Calculated properties

Al6 Ni1 Ru5 in Immm by r2SCAN => mean Bader charge (Ni) -0.98 e, mean Bader charge (Ru) -2.25 e, mean Bader charge (Al) 2.04 e
tetragonal NaNbO₃ in P4/mbm by HSE06 => calculated least direct gap 3.34 eV, calculated band gap with spin-orbit coupling 2.97 eV; vs measured: NaNbO3 (Pbcm): smallest direct gap = 4.45 eV (295 K, spectroscopic ellipsometry), band gap = 3.4 eV (photoconductivity)
Ag1 Br9 Cs3 Mg2 in P3̄m1 by HSE06 => calculated gap of one spin 3.83 eV
Ca8 Ga1 Zn2 in C2/m by r2SCAN => nearest neighbours (Ca–Zn) 3.02 Å, nearest neighbours (Ca–Ga) 3.18 Å
AcHI2 in R3m by r2SCAN+rVV10 => energy of formation -1.53 eV/atom
Sr2BeReN4 in P21/m by HSE06 => calculated band gap with spin-orbit coupling 0.00 eV
As1 N3 Zr4 in P6₃/mmc by r2SCAN => interband ε2 (0.5 eV) 80, interband ε2 (0.75 eV) 73, interband ε2 (1 eV) 59, interband ε2 (1.25 eV) 48, interband ε2 (1.5 eV) 32, interband ε2 (2 eV) 19
K1 Mn1 S3 Y1 in Cmcm by r2SCAN+rVV10 => net moment 0.00 μB/atom